crystal	space group	case	method	remark	result	measured
HfZr2N3	C2/m	-	LDA	-	electronic DOS in a window of about ±0.4 eV centered on the Fermi energy 0.326 states/eV per atom	-
Se5TaV	I4mm	-	PBEsol	-	volume 36.2 Å³ per atom	-
Co3Fe5Pd2	P4/mmm	-	WC	doubtful: it includes the strain energy of another functional's geometry	E_f -0.01 eV per atom	-
Mg2Zn3S4Se	R3m	+4.5% biaxial strain in the (0001) plane	PBEsol	-	length of lattice vector a 4.087 Å; c-axis lattice parameter 46.27 Å; density 3.364 g cm⁻³; mean distance to the closest neighbouring atom 2.381 Å; smallest first-neighbour distance of magnesium 2.454 Å; d_max from Mg to its first coordination shell 2.590 Å	-
GeS4Sn	-	freestanding sheet	HSEsol	-	calculated E_gap 1.74 eV	-
Mo6Te8Tl	R-3	-	PET-OMat-S (machine-learned potential)	-	Hill shear modulus 22.48 GPa; VRH Young's modulus 56.52 GPa; elastic stiffness constant C11 66.13 GPa; elastic stiffness constant C12 26.01 GPa; elastic stiffness constant C13 14.45 GPa; elastic stiffness constant C33 111.8 GPa	-
BrPTi	P3m1	-	PBE+D3(BJ)	-	lowest optical phonon frequency at Γ (imaginary shown as negative) 118.6 cm-1	-
Re2S3Se	P3m1	-	PBE+D3(BJ)	-	E_f -0.33 eV per atom	-
Ba2O6SnTi	Fm-3m	-	MACE-MPA-0 (machine-learned potential)	-	polycrystalline P-wave velocity 6.425 km/s; polycrystalline transverse sound velocity 3.783 km/s; elastic-constant Debye temperature TD 520.8 K	-
NTa	F-43m	using the HfN cell parameters	r2SCAN	-	electronic DOS in a window of about ±0.2 eV centered on the Fermi energy 0.675 states/eV per atom; average Fermi velocity 3.657 10⁵ m/s	-
O3PbZr	Amm2	-	PET-MAD-S 1.6 (machine-learned potential)	-	volume 14.6 Å³ per atom	volume = 14.36 Å³/atom (diffraction)
C2TiW	P-6m2	-	r2SCAN	without LO-TO splitting	ω_max(Γ) 728 cm-1	-